crystal	symmetry	system	method	V/N [A^3/atom]	measured
VCoSi	F-43m, cubic	-	HSE06	13	VCoSi (Pnma): volume = 12.23 Å³/atom (293 K, diffraction)
Pt2Cu5Ni	I4/mmm, tetragonal	-	r²SCAN+rVV10	12	-
Hf3SiC	Pm-3m, cubic	-	PBEsol	17	-
Ge2AlTaO6	Pmm2	-	MACE-MPA-0 (machine-learned potential)	12	-
Ag2ZnF4	I-4	-	LDA	19	-
BeS	P42/mnm	+0.5% uniaxial strain along [001]	r2SCAN	15	-
MoPt2-type WPt2	-	under an applied pressure of 12 GPa	r2SCAN	15	-
Na2CdTe2	P3m1, trigonal	-	r2SCAN	31	-
TaS	P-6m2	-	r²SCAN-L	15	-
Pb4CdSnS6	P-3m1	-	HSE06	25	-
PbP2Te4	R-3m, rhombohedral	-	r²SCAN+rVV10	28	-
Mn4Rh4BiSb3	P-43m	-	PET-OMat-S (machine-learned potential)	19	-
FeSi	Pm-3m	at 6 GPa	PET-OMAD-S (machine-learned potential)	10	-
ordered Hg0.25Mg0.75Te	Amm2, orthorhombic	-	SevenNet-l3i5+D3(BJ) (machine-learned potential)	34	-
CdAsS2Br	C2/m, monoclinic	-	AM05	23	-
Ga6AlP5As2	R3m, rhombohedral	-	r2SCAN	21	-
YLuO3	Pnma, orthorhombic	(001) in-plane biaxial strain of +4.5%	PET-OMAD-S+D3(BJ) (machine-learned potential)	14	-
scandium(III) sulfide	C2/m, monoclinic	-	PBEsol	20	-
Sr2CaMg6Sb6	P-31m, trigonal	-	vdW-DF2	32	-
Hf2Zr3Ga	P4/mmm, tetragonal	-	PBEsol	21	-
ordered Mg0.75Cd0.25S	Cmmm, orthorhombic	-	PBEsol+D3	18	-
Si7C	P-4m2	-0.5% biaxial strain in the (001) plane	optB88-vdW	18	-
Ti2TaSn	Ama2	-	MACE-MPA-0 (machine-learned potential)	18	-
SrBiSbSnO6	R3, rhombohedral	-	r2SCAN	17	-
ordered Ga0.625In0.375N	P3m1, trigonal	-	PBEsol	13	-
SrPb2Bi	P4/mmm	-	LAK	35	-
barium disilicide	P6/mmm, hexagonal	-	HSE06	25	volume = 26.87 Å³/atom (diffraction)
Na7NbO6	R3	-	r²SCAN+D3(BJ)-ATM	13	-
InAl3N3Sb	Pm, monoclinic	-	LDA	15	-
NbSi5C6	P3m1, trigonal	-	PBEsol	11	-
NaInGa2S4	I4/m, tetragonal	-	HISS	24	-
Ti2CuAl5	Cmmm, orthorhombic	-	r2SCAN	15	-